NaTl-type NaIn
functional: DFT (r2SCAN)
plasma frequency: 2.96 eV
rms Fermi velocity: 7.25 ×10⁵ m/s
resistivity times mean free path: 45.2 ×10⁻¹⁶ Ω m²

orthorhombic La2Ga3Ge (space group Fmmm, no. 69)
functional: DFT (r2SCAN)
plasma frequency: 3.36 eV
rms Fermi velocity: 5.30 ×10⁵ m/s
resistivity times mean free path: 24.0 ×10⁻¹⁶ Ω m²
lowest plasma frequency: 2.92 eV
highest plasma frequency: 3.58 eV
resistivity times mean free path along best axis: 21.1 ×10⁻¹⁶ Ω m²

hexagonal ZrTi5Al3 (space group P63/mcm, no. 193)
functional: DFT (r2SCAN)
mean Bader charge (Zr): 0.66 e
mean Bader charge (Ti): 0.69 e
mean Bader charge (Al): -1.37 e

orthorhombic Cu2CdSiTe2Se2 (space group Fmm2, no. 42)
functional: r2SCAN+rVV10
mean electron mass: 0.15 m_e

ZrNbCu2Ge4 (space group P4mm)
functional: DFT (r2SCAN)
reflectance (450 nm): 53 %
reflectance (550 nm): 54 %
reflectance (633 nm): 59 %
reflectance (650 nm): 60 %

monoclinic BaCaSiO4 (space group P21/m, no. 11)
functional: DFT (r2SCAN)
volume: 15.1 Å³/atom
expt.: BaCaSiO4 (P63mc): volume 13.17 Å³/atom (diffraction)

TiPd4Zn3 (space group I4/mmm)
functional: DFT (r2SCAN)
reflectance (450 nm): 62 %
reflectance (550 nm): 61 %
reflectance (633 nm): 58 %
reflectance (650 nm): 57 %

InNbOCl4 (space group C2)
functional: r2SCAN+rVV10
hole density of states mass: 1.3 m_e
effective density of valence states at 300 K: 3.6e+19 per cm³
distance to the next valence band: 1.50 eV